Simulation summary

HgAg2I4 in No. 82 by TM => calculated largest gap near EF 1.386 eV, calculated energy gap between occupied and unoccupied states 1.386 eV; vs observed: HgAg2I4 (I-4): band gap = 2.45 eV (nanostructure, diffuse reflectance)
AlAgGeO4 in No. 82, substitutional Zn on the Al site, site fraction 1/5 by r2SCAN => net magnetic moment of the simulation cell (spin only) 1 Bohr magnetons, max. atomic spin moment ms 0.116 Bohr magnetons
GaYF6 in No. 225 by SevenNet-l3i5 (machine-learned potential) => formation enthalpy -3.41 eV/atom
RhZrGe in No. 62, (010) face, slab thickness = 4.0 Å by LDA (remark: doubtful: it includes the strain energy of another functional's geometry) => E_surf 2.20 J/m^2
AgSrP in No. 194 by r2SCAN => calculated bandgap energy 0.59 eV
SiSSe in No. 14, 2D sheet, 2-layer slab by r2SCAN+D3(BJ) => EA 3.22 eV
In6Zr5Hf in No. 71 by r2SCAN => near-Fermi-level density of states (DOS, window half-width ≈ 0.4 eV) 0.603 states/eV per atom
AlGa2PtLa in No. 44, (100) face, slab thickness = 12.8 Å by rev-vdW-DF2 (remark: doubtful: it includes the strain energy of another functional's geometry) => E_surf 1.39 J/m^2